- CdAu2Pt2Ge (#187): MACE-MPA-0 (machine-learned potential) atomic volume 17.6 Å^3/atom
- Zr4GeAlC2 (#187): SevenNet-0 (machine-learned potential) formation energy from the elements -0.75 eV/atom
- Rb2NiSn2O6 (C2221): PBE+U formation energy from the elements -1.73 eV/atom
- ordered Sn0.25Si0.75 (#115), -1% (110) biaxial strain: DFT-PBE atomic volume 23.6 Å^3/atom
- Cu3Au-type InPt3, -0.8% (111) biaxial strain: DFT-r2SCAN DOS at the Fermi level 0.742 states/eV per atom, mean Fermi speed 4.143 10⁵ m/s
- ordered AlAs0.5Sb0.5 (#31), -4.5% axial strain along [010] at fixed cross-section: GLLB-SC CBM effective mass 0.33 m0
- ordered PbZr0.5Hf0.5O3 (#99): DFT-PBE computed electronic band gap 2.24 eV
- bcc vanadium: rev-vdW-DF2 computed electronic band gap 0.00 eV [experiment: band gap 0 eV (a metal, no gap)]
- GaIn6Sb7 (#160), +1.6% (0001) biaxial strain: PET-OMAD-S (machine-learned potential) strain energy E_s 4.772 meV/atom, average in-plane stress (tensile positive) 1.429 GPa
- ordered W0.75Mo0.25O3 (#25), (001) biaxial strain, ε_∥ = +1.6%, ε_⊥ = 0: DFT-r2SCAN strain energy E_s 11.48 meV/atom, average in-plane stress (tensile positive) 7.996 GPa
- Sn8AuPd (#21), uniaxial [010] strain of +0.8%: vdW-DF-C09 (remark: doubtful) DOS within ~0.2 eV of E_F 0.421 states/eV per atom
- ordered InP0.5As0.25Sb0.25 (#160), -0.8% (0001) biaxial strain: PBE+D3 atomic volume 28.9 Å^3/atom
- VTlCaO4 (#19): PBE+U maximum local spin moment 0.000 Bohr magnetons
- SnCaO2 (#99): r2SCAN+rVV10 (remark: doubtful) hole effective mass (harmonic mean over directions) 1.129 m0
- ordered Mg0.5Zn0.5O (#12): MACE-MPA-0 (machine-learned potential) atomic volume 9.9 Å^3/atom
- CrTiSb (#189): DFT-PBE formation energy from the elements -0.12 eV/atom
- tetragonal PTO (#99): DFT-PBE energy relative to the Pm-3m phase -41.22 meV/atom
- WHfO5 (#31), external pressure of 8 GPa: DFT-PBE computed lowest direct band-gap energy E_dir 0.885 eV
- BiNaTe2 (#141): DFT-PBEsol atomic volume 31.5 Å^3/atom
- Ba2SrZr3O9 (Pmm2): SevenNet-l3i5 (machine-learned potential) formation energy from the elements -3.22 eV/atom
- TiPb9O11 (#75), -0.75% (001) biaxial strain: DFT-HSE06 computed electronic band gap 2.41 eV
- C40 tungsten disilicide, +0.8% (0001) biaxial strain: DFT-PBE atomic volume 13.8 Å^3/atom [experiment: unstrained WSi2 (I4/mmm): volume 13.48 Å³/atom (diffraction)]
- ordered BaHf0.5Zr0.5Te3 (#164), external pressure of 3 GPa: DFT-PBE atomic volume 32.4 Å^3/atom
- Sn4Ge3 (C2/m), +2.4% biaxial strain in the (010) plane: r2SCAN+rVV10 DOS within ~0.2 eV of E_F 0.479 states/eV per atom